First-principles data

BiPbO2Cl (No. 63) by MS2 → lattice constant a 5.630 Å, lattice constant b 12.319 Å, lattice constant c 5.581 Å; vs experiment: a = 5.627, b = 12.425, c = 5.575 Å (diffraction, on the paper's own axes)
otavite (CdCO3) (No. 167) by AM05 → lattice constant a 4.948 Å, lattice constant c 16.358 Å; vs experiment: a = 4.92, c = 16.295 Å (powder XRD)
LiCrGe2O6 (P21/c) by RPBE → lattice constant a 9.755 Å, lattice constant b 8.927 Å, lattice constant c 5.488 Å, cell angle β 102.76 degrees; vs experiment: a = 9.792, b = 8.715, c = 5.335 Å (monoclinic pyroxene, low-temperature, 2 K, neutron powder diffraction, on the paper's own axes)
rock salt SrSe by r²SCAN0 → lattice constant a 6.259 Å; vs experiment: a = 6.23 Å (cF8)